formula	space group	system	experimental value	method	remark	result
Li2MgSi2O6	R-3	-	-	HSE06@PBE	-	calculated energy gap 5.28 eV
Ni4Al2BiSb	No. 6	under uniaxial strain of -0.5% in the [001] direction	-	LDA	-	calculated energy gap 0.00 eV
Mg2GeO4	No. 164	ε = +1.6% along [11-20], all other strain components zero	-	r²SCAN	-	mean nearest-neighbour distance 1.853 angstrom; min. O–1NN distance 1.739 angstrom; largest O–ligand distance in the first coordination shell 1.785 angstrom
SrTiNi2Zn	No. 38	-	-	PET-OMat-S (machine-learned potential)	-	volume per atom 18.8 Å^3/atom
NaCuVN2	No. 115	-	-	PET-OMat-S (machine-learned potential)	without LO-TO splitting	maximum zone-center phonon frequency (no LO-TO splitting) 520 1/cm
LiVF3	No. 148	under biaxial strain of +1% in the (0001) plane	-	GGA-PBEsol	-	length of lattice vector a 4.877 angstrom; unit-cell edge length c 14.95 angstrom; crystallographic density Dx 3.718 g/cm³; mean nearest-neighbour distance 1.937 angstrom; min. Li–1NN distance 1.907 angstrom; largest Li–ligand distance in the first coordination shell 2.136 angstrom
ordered Ta0.125Nb0.875C	No. 42	-	-	MACE-MPA-0 (machine-learned potential)	without LO-TO splitting	maximum zone-center phonon frequency (no LO-TO splitting) 506 1/cm
InGaAsSb	No. 160	under biaxial strain of +0.5% in the (0001) plane	-	PET-OMat-S (machine-learned potential)	-	volume per atom 30.0 Å^3/atom
theta-Al2O3	-	under uniaxial strain of +0.5% in the [010] direction	-	rigid-ion Morse (force field)	-	strain energy 0.221 meV per atom; tension-positive uniaxial stress 1.526 GPa
InAgBrI	No. 156	-	-	MACE-MPA-0 (machine-learned potential)	doubtful: it includes the strain energy of another functional's geometry	formation energy from the elements -0.48 eV atom⁻¹
SbGaSe2Te	-	isolated sheet	-	GGA-PBE	-	formation energy from the elements -0.22 eV atom⁻¹
SnGe	P63mc	-	-	GGA-PBE	-	volume per atom 30.1 Å^3/atom
ordered AlAs0.5P0.5	No. 160	under biaxial strain of +0.5% in the (11-20) plane	-	mBJ	-	calculated energy gap 2.00 eV
zinc-blende GaAs	No. 216	-	Poisson's ratio = 0.244 (isotropic average of measured elastic constants), Knoop hardness = 750 kgf/mm² (50 g load), longitudinal speed of sound = 5150 m/s, transverse speed of sound = 3.35 km/s (300 K), Debye temperature = 355 K (zincblende)	PBE+D3	-	Poisson's ratio (Hill) 0.238; Vickers hardness predicted by an empirical model 6.221 GPa; vL (polycrystal) 4.815 km s⁻¹; transverse sound velocity vt of the polycrystalline aggregate 2.823 km s⁻¹; Debye temperature ΘD from the average sound velocity 326.6 K
LiLaTi2O6	No. 121	-	-	GGA-PBEsol	doubtful	electron band mass 0.70 m0
CoCu	No. 65	-	-	GGA-PBE	-	volume per atom 11.6 Å^3/atom
GeSe2	-	isolated sheet, in-plane strain: +3.2%, biaxial	-	PBE+D3(BJ)	-	ionisation energy 5.86 eV
ordered Ga0.25Al0.75As	No. 160	-	-	LAK	doubtful: it includes the strain energy of another functional's geometry	formation energy from the elements -0.55 eV atom⁻¹
WC-type MoN	-	under biaxial strain of +2.4% in the (0001) plane	-	vdW-DF-cx	-	density of electronic states g(E) within roughly 0.2 eV on either side of the Fermi level 0.563 states/eV per atom; average band velocity magnitude at EF 5.994 10⁵ m/s; strain energy 22.61 meV per atom; mean biaxial stress (tension positive) 15.11 GPa
HfTaGe2	P4/mmm	-	-	r²SCAN	-	C13 45.24 GPa; C33 345.8 GPa; C44 40.60 GPa; Poisson's ratio (Hill) 0.290; vL (polycrystal) 4.599 km s⁻¹; transverse sound velocity vt of the polycrystalline aggregate 2.502 km s⁻¹
rock-salt TiN	No. 225	shear strain of +5.4% between the [110] and [001] directions	-	revTPSS	-	density of electronic states g(E) within roughly 0.2 eV on either side of the Fermi level 0.411 states/eV per atom; average band velocity magnitude at EF 7.133 10⁵ m/s; strain energy 13.36 meV per atom; shear component of the stress tensor 8.389 GPa
Cd2HgS3	I-4m2	-1% biaxial strain in the (001) plane	-	GGA-PBEsol	-	lowest optical phonon frequency at Γ (imaginary shown as negative) 30.87 1/cm
Cs2SnPbCl6	No. 123	+2% (001) biaxial strain, out-of-plane dimension fixed	-	GGA-PBE	-	calculated lowest direct bandgap 1.431 eV
ScTiPt2	Amm2	-	-	MACE-MPA-0 (machine-learned potential)	-	bulk elastic modulus 147 GPa